Calculated properties

Formula & Space group & System & Theory & Remark & Result & experiment \\
\hline
TlMoReO7 & Cmc21 & - & r2SCAN+U+rVV10 & - & formation energy from the elements -1.75 eV atom⁻¹ & - \\
BaLaCuTiO$_{6}$ & P4/mmm & - & r2SCAN+U & - & weight fraction released as O$_{2}$ in the first step 1.7 % & - \\
NiP$_{2}$ & Pbca & - & r2SCAN & - & density 4.90 g/cm³; formation energy ΔE$_{cp}$ relative to the most competing phases -55 meV atom⁻¹; E$_{coh}$ per atom 4.24 eV atom⁻¹; density of states at the Fermi level 0.05 per eV per atom & NiP2 (phase not stated): density = 4.7 g/cm³ (synthesised at 65 kbar) \\
BeWO4 & F-43m & - & HSE06 & - & computed smallest valence-to-conduction band separation at the same k-point 6.62 eV & - \\
Zr3FeN & Cmcm & (011) surface & r2SCAN & - & surface energy 1.90 J m-2 & - \\
ScH$_{2}$I & Pcca & - & r2SCAN & - & formation energy from the elements -0.85 eV atom⁻¹ & - \\
Gd$_{2}$FeSbO$_{7}$(011) & Imma & - & r2SCAN+U & may be polar & surface energy 1.27 J m-2 & - \\
GaSiAs(010) & Imm2 & - & r2SCAN & - & IP 5.06 eV & - \\
Ti$_{7}$N$_{8}$ & Fmm2 & - & r2SCAN & - & incompressibility 257 GPa & - \\
NaCa$_{4}$GaAs$_{2}$Te$_{3}$ & P2$_{1}$/c & $\mathrm{v_{Te}}$[0], Te-rich & r2SCAN+rVV10 & - & formation enthalpy 4.49 eV & - \\
Na$_{2}$Ti$_{2}$SbO$_{3}$(PO$_{4}$)$_{3}$ & P$\bar{1}$ & - & r2SCAN & - & electron self-trapping energy 0.70 eV; energy of the self-trapped electron level below the conduction band edge 2.01 eV & - \\
FePd$_{6}$ & C2/m & $\mathrm{v_{Fe}}$[0], Fe-rich & r2SCAN & - & formation enthalpy 1.99 eV & - \\
WB$_{2}$(010) & Pmmn & - & r2SCAN & - & surface energy 3.36 J m-2 & - \\
Na$_{2}$SrPbSnTeSe$_{3}$ & R3m & - & HSE06 with spin-orbit coupling & - & HSE06 direct–fundamental gap difference including SOC 0.02 eV; HSE06 band gap reduction due to spin-orbit coupling 0.37 eV & - \\
Ta2AuN & P-3m1 & - & r2SCAN & - & modulus of rigidity 73 GPa; Young's modulus (Y) 199 GPa & - \\
CuBe2GaTe4 & I-4 & - & r2SCAN+rVV10 & - & magnetization M 0.00 Bohr magnetons per atom & - \\
Hf$_{6}$Al$_{3}$Ge$_{4}$Si$_{3}$Te$_{2}$ & I$\bar{4}$m2 & - & r2SCAN+rVV10 & - & density 8.91 g/cm³; formation energy ΔE$_{cp}$ relative to the most competing phases 78 meV atom⁻¹; E$_{coh}$ per atom 5.42 eV atom⁻¹; density of states at the Fermi level 0.29 per eV per atom & - \\
Sr$_{2}$C$_{2}$O(001) & Pnma & - & r2SCAN & on (001), N next to Sr, H to C & final-state energy for NH$_{3}$ dissociation onto adjacent sites (r2SCAN) -0.15 eV & - \\
Ni5Ge2Bi & P63/mmc & - & r2SCAN+rVV10 & - & V/N 13.3 A^3/atom & - \\
NiMnO$_{3}$ & Ibca & - & HSE06 & - & computed smallest valence-to-conduction band separation at the same k-point 2.17 eV; density 5.58 g/cm³; formation energy ΔE$_{cp}$ relative to the most competing phases 109 meV atom⁻¹ & NiMnO3 (rhombohedral, R-3): band gap = 2.2 eV (nanostructure, UV-visible absorption) \\
CeTe$_{2}$O$_{6}$ & Pbcn & - & HSE06 & - & computed E$_{gap}$ 2.47 eV & - \\
tetragonal inverse spinel Mg$_{2}$SnO$_{4}$ & - & - & r2SCAN+rVV10 & - & incompressibility 150 GPa & - \\
MgTiTeO$_{6}$ & P312 & - & PBE0 & - & magnetization M 0.00 Bohr magnetons per atom & - \\
WB$_{3}$ & P$\bar{3}$m1 & - & r2SCAN & - & density 10.28 g/cm³; formation energy ΔE$_{cp}$ relative to the most competing phases 19 meV atom⁻¹; E$_{coh}$ per atom 6.93 eV atom⁻¹; density of states at the Fermi level 0.08 per eV per atom & - \\
KBa$_{6}$MgBi$_{3}$Te$_{3}$ & R3 & - & r2SCAN+rVV10 & - & V/N 41.3 A^3/atom & - \\
BaGdO2F & Imma & - & an estimate of Ce³⁺'s light (r2SCAN+U ΔSCF and a learned potential's force constants, scaled to measurement) & - & predicted energy of the 5d–4f luminescence of Ce³⁺ 2.65 eV & - \\
Mg$_{6}$Cr$_{2}$RhV$_{9}$O$_{24}$(011) & C2/m & - & r2SCAN & on (011), with the saddle 0.35 eV below the gas & r2SCAN CH$_{4}$(g) dissociative chemisorption barrier 0.00 eV & - \\
WRu$_{2}$Ir & Cmcm & - & r2SCAN & - & charge-current spin polarization P$_{j}$ (majority spin positive) 0.00 %; smallest principal plasma frequency 4.75 eV; maximum directional plasma frequency ω$_{p}$,max 4.84 eV; ρλ product 10.8 10⁻¹⁶ Ω m²; ρλ along the best axis 10.3 10⁻¹⁶ Ω m²; resistivity–mean free path product along the least favorable axis 11.2 10⁻¹⁶ Ω m² & - \\
RbKAl$_{2}$Ta$_{2}$O$_{6}$F$_{6}$ & Cm & - & r2SCAN & - & V/N 14.4 A^3/atom & - \\
Li$_{4}$CaO$_{3}$ & R$\bar{3}$m & - & DD-r2SCANH & - & computed E$_{gap}$ 8.25 eV & - \\
NaLiCa$_{2}$Mn$_{2}$V$_{4}$(PO$_{4}$)$_{6}$ & P1 & - & r2SCAN+U & - & largest atomic magnetic moment 4.27 Bohr magnetons; μ$_{0M}$ 0.00 T; E(lowest non-FM order) − E(FM) -42 meV per magnetic atom & - \\
TmMnFe$_{5}$Sn$_{6}$ & Cmm2 & - & r2SCAN & - & incompressibility 97 GPa & - \\